Compound, Space group, Case, Method, Result, measured
Ru2ScGe2, I4/mmm, -, r2SCAN, bulk modulus 156 GPa, -
Tc4MoSi3, I4/mcm, (321) facet, r2SCAN, work function 4.50 eV, -
HgBiSbS4, C2/m, -, r2SCAN+D4, volume 25.4 Å³/atom, -
IrRhS3, Pca21, -, r2SCAN+rVV10, shear modulus 98 GPa; Young's modulus 248 GPa, -
Ti2PN, P63/mmc, -, r2SCAN, volume 12.1 Å³/atom, -
nickel metasilicate, C2/c, -, Boltzmann equation in the hybrid HSE06, "share of the lattice thermal conductivity that is tunnelling between modes at 300 K by the Boltzmann equation in HSE06 10.29 %; mean width of the phonons, as a share of their frequency, at 300 K by the Boltzmann equation in HSE06 1.96 %", -
ScGdS3, Pnma, -, r2SCAN, volume 21.6 Å³/atom, volume = 21.24 Å³/atom (diffraction)
TaInCl3, R-3, -, r2SCAN+rVV10, bulk modulus 22 GPa, -